Q: What does r2SCAN+U give for Y₂W₂O₇ in No. 74?
A: The magnetic moment is 0.18 μ_B/atom.

Q: What does r2SCAN meta-GGA give for Y4SbO4I in C2/m?
A: The magnetic moment is 0.00 μ_B/atom.

Task: estimate the r2SCAN meta-GGA result for a (100) slab of NaCaNi₂Ti₈N₁₂ in No. 12.
Answer: E_surf 1.11 J/m²

Task: estimate the HSE06 hybrid DFT result for BeSiBN₃ in No. 21.
Answer: calculated minimum direct energy gap 4.78 eV

Q: What does r2SCAN meta-GGA give for ThZr₂Fe₉ in No. 166?
A: The μ_0M (r2SCAN) is 1.17 T.

Task: estimate the r2SCAN+rVV10 result for B₂As in No. 12.
Answer: formation energy per atom -0.15 eV per atom

Task: estimate the r2SCAN meta-GGA result for Ba₃Zn₃N₄ in No. 52.
Answer: crystal density 5.72 g/cm³, signed distance to the hull of all other phases (positive above) 191 meV per atom and crystal binding energy relative to isolated atoms 3.32 eV per atom

Task: estimate the HSE06 hybrid DFT result for Ca₅Fe₆O₁₄ in No. 36.
Answer: calculated minimum direct energy gap 3.96 eV

Task: estimate the r2SCAN+U result for Na₂Cu₃O₄ in No. 12.
Answer: magnetic moment 0.00 μ_B/atom

Q: What does r2SCAN meta-GGA give for BaMnTaN₃ in No. 70?
A: The maximum atomic magnetic moment μ_max is 3.89 Bohr magnetons, the spontaneous magnetization is 0.00 T and the energy gain of the FM state over the most stable alternative spin configuration is -70 meV per magnetic atom.

Task: estimate the r2SCAN+rVV10 result for orthorhombic CoTe₂.
Answer: volume 22.0 A^3/atom
Experimentally, it has a volume of 21.60 Å³/atom (diffraction).

Q: What does r2SCAN meta-GGA give for CrNiSi₂ in No. 146?
A: The maximum atomic magnetic moment μ_max is 1.62 Bohr magnetons, the spontaneous magnetization is 0.00 T, the absolute value of the spin polarization at EF is 0.00 % and the energy gain of the FM state over the most stable alternative spin configuration is -14 meV per magnetic atom.

Q: What does r2SCAN meta-GGA give for Cs₂HgPb in No. 63?
A: The volume is 49.0 A^3/atom.

Task: estimate the r2SCAN+U result for NiPd₂O₅ in No. 2.
Answer: formation energy per atom -0.73 eV per atom

Task: estimate the r2SCAN meta-GGA result for ScMn₃Si in No. 129.
Answer: volume 15.8 A^3/atom

Task: estimate the AFQMC on cohesion (with the RPA's size correction) result for SrSiO3 in Pm-3m.
Answer: cohesive energy from auxiliary-field quantum Monte Carlo 5.97 eV per atom and correlation share of E_coh 35 %

Q: What does r2SCAN+rVV10 give for Fe₂ZrS₇ in No. 38?
A: The volume is 21.8 A^3/atom.

Task: estimate the r2SCAN meta-GGA result for Mg₃TaO₅ in No. 11.
Answer: calculated minimum direct energy gap 1.33 eV

Task: estimate the HSE06 hybrid DFT result for Sr3VO5 in P4/ncc (remark: the magnetic order is undecided).
Answer: maximum atomic magnetic moment μ_max 0.72 Bohr magnetons, spontaneous magnetization 0.08 T and energy gain of the FM state over the most stable alternative spin configuration 0.0 meV per magnetic atom

Q: What does PBEsol+DMFT at 600 K give for Li₃TiN₂ in No. 206 (double counting: following, bands: pbesol, kelvin: 600)?
A: The magnetic-ion character at the poorer band edge in DMFT, set to 0 if gapless or if a wide band determines the gap is 0.00 %.

Q: What does r2SCAN meta-GGA give for ZrO₂ in No. 139?
A: The G is 44 GPa and the modulus of elasticity in tension is 122 GPa.
Experimentally, ZrO2 (monoclinic, P21/c) has a shear modulus of 96.5 GPa. Experimentally, ZrO2 (phase not stated) has a Young's modulus of 210 GPa (ceramic).

Task: estimate the r2SCAN meta-GGA result for Fe₃Ga₂Te₆ in No. 164.
Answer: volume 27.4 A^3/atom

Task: estimate the r2SCAN+rVV10 result for ZrZnBi₂ in No. 129.
Answer: magnetic moment 0.00 μ_B/atom

Task: estimate the r2SCAN+rVV10 result for GaO in No. 58.
Answer: magnetic moment 0.00 μ_B/atom

Task: estimate the HSE06 hybrid DFT result for Cs₆MgGe₈ in No. 42.
Answer: formation energy per atom -0.24 eV per atom

Q: What does r2SCAN meta-GGA give for a (201̄) slab of Pb₂Tc₃O₈ in No. 10?
A: The E_vac − EF is 4.22 eV.

Q: What does r2SCAN meta-GGA give for the (010) surface of TiO2 in C2/c?
A: The E_surf is 1.05 J/m².
In experiments on TiO2 (rutile, P42/mnm), the mean surface energy is 2.2 J/m² (calorimetry).

Q: What does r2SCAN meta-GGA give for LaV2Cu2 in P-3m1?
A: The volume is 17.9 A^3/atom.

Task: estimate the r2SCAN+rVV10 result for a (112̄2) slab of Tl₆Se₂S in No. 157.
Answer: E_surf 0.36 J/m²

Task: estimate the r2SCAN+rVV10 result for FrMoO3F in P41.
Answer: formation energy per atom -2.46 eV per atom

Task: estimate the r2SCAN meta-GGA result for Al₂Se₃ in No. 9.
Answer: G 23 GPa and modulus of elasticity in tension 56 GPa

Q: What does r2SCAN meta-GGA give for LiCaCuS₂ in No. 156?
A: The crystal density is 3.31 g/cm³, the signed distance to the hull of all other phases (positive above) is 7 meV per atom and the crystal binding energy relative to isolated atoms is 4.19 eV per atom.